Calculated properties

| formula | space group | case | method | remark | result | expt. |
|---|---|---|---|---|---|---|
| POF | P21 | neutral vacancy on the O sublattice (VO), 36-site supercell, all Δμ = 0 relative to the elemental phases | LDA | doubtful: it includes the strain energy of another functional's geometry | formation energy 4.1 eV | - |
| ordered Zr2.5Ti2.5Ge3 | Amm2 | neutral vacancy on the Ti sublattice (VTi) (5-fold site), 32-site supercell, all Δμ = 0 relative to the elemental phases | r2SCAN+SOC | doubtful: it includes the strain energy of another functional's geometry | formation energy 2.9 eV | - |
| manganese(II) fluorosulfate (MnS2O6F2) | P-3 | neutral interstitial Cu (Cu_i), calculated in a cell of 33 atoms | PBEsol+DMFT | - | maximum PM-phase persistent d-shell moment 4.885 μ_B; largest instantaneous d-electron local moment 4.896 μ_B | - |
| CaBe2Ge2-type ThCo2P2 | - | - | PBEsol | - | unit-cell parameter a 3.979 Å; cell parameter along the c axis 9.025 Å; D_calc 9.575 g/cc; mean NN distance 2.417 Å; shortest interatomic distance d_min 2.228 Å | - |
| InGa3Se3S | R3m | neutral Ga vacancy (next to 1 Ga and 3 Se), 32-atom cell, from the pure elements | mBEEF | doubtful: it includes the strain energy of another functional's geometry | formation energy 3.0 eV | - |
| Ti2PtNiAl2 | P-6m2 | (11-20) surface, 6.5 Å film | r²SCAN | - | WF 4.7 eV | - |
| Pt2PdNi3 | P3m1 | - | EAM (force field) | - | bulk modulus B 179 GPa | - |
| V6MnIn | Pm-3 | Mn-site Zn (Zn_Mn), 1-in-4 replacement | PBEsol | - | substitution energy 0.4 eV | - |
| BaMgS2O8 | R-3 | Te substituting for S, 1 in 8 | HSE06 | - | substitution energy 4.3 eV | - |
| lead dioxide (PbO2) | Pnma | - | WC | doubtful: the average over energy may be far from the value at the Fermi level itself, and can even change the other way | D(E) averaged from about 0.4 eV below to about 0.4 eV above EF 0.565 states/eV per atom | - |
| Hf6C5 | R-3m | neutral vacancy on the C sublattice (VC) (3-fold site), 33-atom supercell, C-rich conditions | HSE06 | doubtful: it includes the strain energy of another functional's geometry | formation energy 2.6 eV | - |
| Pd13Ag3 | Amm2 | Pd-site Cu (CuPd) (site 5 of 7), 1-in-26 replacement | r2SCAN+D3(BJ)-ATM | doubtful: it includes the strain energy of another functional's geometry | substitution energy -0.1 eV | - |
| LaZn2Ga2 | Fmmm | - | PBEsol | - | calculated bandgap energy 0.0 eV | - |
| TaNb2W3 | P4/mmm | - | optB88-vdW | - | D(E) averaged from about 0.2 eV below to about 0.2 eV above EF 0.649 states/eV per atom | - |
| Sc4LiAg3Se8 | I-4 | - | PET-OMat-S (machine-learned potential) | - | mean atomic volume 22 Å^3/atom | - |
| PdNiIn4 | Fmmm | - | r2SCAN+rVV10 | - | D(E) averaged from about 0.4 eV below to about 0.4 eV above EF 0.427 states/eV per atom | - |
| MnPd8 | I4/mmm | (1 0 0) surface plane, 8.2 Å slab | PBEsol | - | WF 4.8 eV | - |
| BaAg2GaGe | P4/nmm | neutral vacancy on the Ag sublattice (VAg) (4-fold site), calculated in a cell of 30 atoms | HSE06 | - | D(E) averaged from about 0.4 eV below to about 0.4 eV above EF 0.456 states/eV per atom | - |
| PdNi3 | C2/m | (0 1 0) surface plane, 6.4 Å slab | r²SCAN | - | E_surf 2.1 J m⁻² | - |
| ordered Sc0.25In0.25Ga0.5N | C2/m | (0 1 0) surface plane, 7.8 Å slab | HSE06 | - | calculated bandgap energy 0.5 eV | - |
| silver aluminum sulfide (AgAlS2) | P3m1 | Ag-site Ti (TiAg), 1-in-9 replacement | DD-r2SCANH | - | calculated largest energy gap near the Fermi level 1.546 eV; calculated electronic gap between occupied and empty levels 1.039 eV; net magnetic moment of the simulation cell (spin only) 3 μ_B; largest on-site spin moment 1.871 μ_B | undoped AgAlS2 (I-42d): band gap = 3.13 eV (single crystal, room-temperature gap) |
| FePd3Au | C2/c | (0 0 1) surface plane, 9.0 Å slab | MACE-MPA-0 (machine-learned potential) | - | E_surf 1.2 J m⁻² | - |
| In3Se2S2 | Imma | - | vdW-DF-cx | - | D(E) averaged from about 0.4 eV below to about 0.4 eV above EF 0.310 states/eV per atom | - |
| Ca2ScO3 | Immm | (001) surface, 19.7 Å film | HSE06 | - | WF 3.4 eV | - |
| Cd2ZnSeTe2 | Cm | - | GLLB-SC | - | calculated minimum direct band gap 1.310 eV | - |
| Hf4In2BN | P-3m1 | (10-10) surface plane, 14.4 Å slab | HISS | - | D(E) averaged from about 0.2 eV below to about 0.2 eV above EF 0.374 states/eV per atom | - |
| Ge2SSe3 | Cm | As substituting for Se (site 3 of 3), 16.7% As | LDA | - | net magnetic moment of the simulation cell (spin only) 1 μ_B; largest on-site spin moment 0.281 μ_B | - |
| K2SCl6 | Fm-3m | - | WC | - | mean atomic volume 25 Å^3/atom | - |
| PdGa5 | I4/mcm | neutral interstitial N (N_i), 24-atom supercell, Pd-rich conditions | LDA | doubtful: it includes the strain energy of another functional's geometry | formation energy -0.1 eV | - |
| Mg4ScSe5 | I4/mmm | - | LDA | - | D(E) averaged from about 0.4 eV below to about 0.4 eV above EF 0.265 states/eV per atom | - |
| MgRh3In2 | P4/mmm | In-site Tl (TlIn), 1-in-8 replacement | MACE-MPA-0 (machine-learned potential) | - | substitution energy 1.2 eV | - |
| Zr2MoSi6 | C222 | (0 0 1) surface plane, 20.0 Å slab | HSE06 | - | WF 3.3 eV | - |